indium antimonide InSb, two-dimensional crystal
functional: DFT-PBE
remark: doubtful
N(E) within ~0.2 eV of E_F: 0.296 states/eV per atom

lutetium indium bismuth arsenide LuIn₂Bi₂As [P6̄m2, no. 187], under 1.5 GPa
functional: DFT-PBE
calculated band gap: 0.00 eV

K2MoCl3Br3 [R3m], -2.25% uniaxial strain along [0001]
functional: DFT (LDA)
calculated band gap: 0.00 eV

thallium scandium fluoride TlScF₄ [P4/mmm, no. 123]
functional: PET-MAD-S 1.6 (machine-learned potential)
remark: without LO-TO splitting
ω_max(Γ): 512 cm^-1

Al3N2As [P3m1]
functional: DFT-PBEsol
ρ: 3.763 g/cc
mean nearest-neighbour distance: 1.988 Å
a: 3.268 Å
c-axis lattice parameter: 8.773 Å
mean N-site bond distance (CN = 4): 1.946 Å

ordered Cd₀.₇₅Zn₀.₂₅S₀.₂₅Se₀.₇₅ [Cm, no. 8]
functional: DFT-PBEsol
directionally averaged hole effective mass (harmonic mean): 0.203 m₀

W₃ReS₄Te₄ [Pm, no. 6]
functional: DFT-PBEsol
N(E) within ~0.4 eV of E_F: 0.359 states/eV per atom

Sn3Ge3N8 [P-6], +1% biaxial strain in the (0001) plane
functional: DFT-PBE
E_strained − E_unstrained: 1.995 meV per atom
mean in-plane stress σ_∥ (positive = tensile): 2.378 GPa

Ti4CrN5 [I4/m]
functional: DFT (LDA)
N(E) within ~0.2 eV of E_F: 0.538 states/eV per atom
spin polarization ratio near the Fermi energy: 14.65 %
maximum site-projected spin moment: 1.718 μB

TiSiC2 [P3m1], -1.5% biaxial strain in the (0001) plane
functional: DFT (LDA)
CBM effective mass: 0.91 m₀

Fe-Co-Pd compound FeCoPd₂ [F4̄3m, no. 216], fixed FeCoNi₂ cell
functional: DFT-PBEsol
N(E) within ~0.2 eV of E_F: 0.916 states/eV per atom
mean carrier speed at the Fermi energy: 2.857 10⁵ m/s
spin polarization ratio near the Fermi energy: -40.02 %
maximum site-projected spin moment: 2.735 μB

ordered CuIn₀.₅Ga₀.₅O₂ [P3̄m1, no. 164]
functional: DFT-PBE
ρ: 6.092 g/cc
mean nearest-neighbour distance: 1.922 Å
a: 3.186 Å
c-axis lattice parameter: 11.64 Å
mean Ga-site bond distance (CN = 6): 2.075 Å

Au-Cu-Sn compound AuCuSn₂ [Pnnm, no. 58], +1% axial strain in the [001] direction
functional: DFT (LDA)
N(E) within ~0.2 eV of E_F: 0.309 states/eV per atom
E_strained − E_unstrained: 0.304 meV per atom
longitudinal stress in uniaxial tension (+) or compression (−): 0.714 GPa

ordered K₃Ta₀.₅Nb₀.₅Se₈ [C2, no. 5], +2% biaxial (001) strain at constant perpendicular cell length
functional: DFT-PBE
mean nearest-neighbour distance: 2.664 Å
shortest Nb–neighbor distance in the first coordination shell: 2.666 Å
maximum distance from Nb to its first-shell neighbors: 2.687 Å

Ge₂NbSbTe₅ [P3m1, no. 156]
functional: rev-vdW-DF2
volume: 28.1 Å³/atom

InSb₃Te₆, two-dimensional crystal, fixed BiSb₃Te₆ cell
functional: DFT-PBE
remark: doubtful
CBM depth below vacuum: 4.83 eV

ScZn₂Te₃H [P6̄m2, no. 187], fixed ScZn₂Te₃F cell
functional: DFT-PBEsol
mean nearest-neighbour distance: 2.670 Å
mean H-site bond distance (CN = 3): 2.270 Å

δ-HAlO₂ [Pnnm, no. 58]
functional: HSE06@PBE
calculated band gap: 7.98 eV

GaAl2Sb3 [P3m1], -1.2% uniaxial strain along [0001]
functional: PET-OMAD-S (machine-learned potential)
volume: 28.7 Å³/atom

zinc-blende AlAs [F-43m], -2.4% uniaxial strain along [001]
functional: DFT-PBE
static dielectric constant ε_0: 11.5
expt.: unstrained AlAs (zincblende, F-43m): static permittivity = 10.16

ordered Mg₀.₇₅Hg₀.₂₅Se [Pm, no. 6], fixed Cd₃HgSe₄ cell
functional: HSE06+D3(BJ)
calculated band gap: 1.99 eV

strontium manganese sulfide Sr₂MnS₄ [I4/mmm, no. 139]
functional: DFT-PBEsol
magnetization M: 0.45 μB/atom

La-Zn compound LaZn₅ [P6/mmm, no. 191]
functional: DFT-PBEsol
a: 5.353 Å
c-axis lattice parameter: 4.195 Å
ρ: 7.429 g/cc
mean nearest-neighbour distance: 2.686 Å
shortest Zn–neighbor distance in the first coordination shell: 2.605 Å
maximum distance from Zn to its first-shell neighbors: 2.677 Å
expt.: a = 5.465, c = 4.257 Å (296 K, diffraction)

Ni-Cu compound NiCu₅ [C2/m, no. 12]
functional: DFT-PBEsol
enthalpy of formation: 0.00 eV per atom